SCAN0 gives Ar (Im-3m) (under 2 GPa) a calculated band gap of 11.7 eV. In experiments on Ar (fcc, Fm-3m) at ambient pressure, the band gap is 14.19 eV.

HSE gives Ge5S2Se3 (I4/mmm) a calculated band gap of 0.2 eV.

r2SCAN-L predicts that IrPt3 (P4/nmm) has a calculated band gap of 0.0 eV.

HSE predicts that HgCdSeTe (P-4m2) has a calculated band gap of 0.5 eV.

HSE06+D3 predicts that C2H6Hg (P21/c) (under 1 GPa) has a calculated band gap of 5.3 eV.

M06-HF gives Hg2MgS3 (Imm2) a calculated band gap of 6.1 eV.

evGW0@r2SCAN gives MoSr3O6 (C2/m) (uniaxial strain ∥ [010]: -2.25%, transverse dimensions constant) a calculated band gap of 4.2 eV.

OFR2 gives BaIr (Cmcm) a calculated band gap of 0.0 eV.

r²SCAN predicts that Pt9CrTi2 (P4/mmm) (biaxially strained by -2% in the (110) plane) has a calculated band gap of 0.0 eV.

DSH predicts that CdPb2Br6 (P-31m) (uniaxial strain ∥ [11-20]: -1.5%, transverse dimensions constant) has a calculated band gap of 4.4 eV.

SOGGA11 predicts that ilmenite-type SnZnO3 (R-3) has a calculated band gap of 2.0 eV. When it is measured, the band gap is 3.7 eV (powder, optical absorption).

HSE predicts that hexagonal ZnS (biaxially strained by +1.5% in the (11-20) plane) has a calculated band gap of 3.2 eV. As measured, unstrained ZnS (2H, P63mc) has a band gap of 3.91 eV (2 K, gap at Gamma).

r²SCAN predicts that Ni3Pt2Mn2 (Cmmm) has a calculated band gap of 0.0 eV.

LDA gives Ru5Ag4 (I4/mmm) a calculated band gap of 0.0 eV.

HSE predicts that La4As2SSe2 (C2/m) (uniaxial strain ∥ [010]: +2%, transverse dimensions constant) has a calculated band gap of 0.0 eV.

HSE gives TaInO4 (Cmc21) a calculated band gap of 3.9 eV.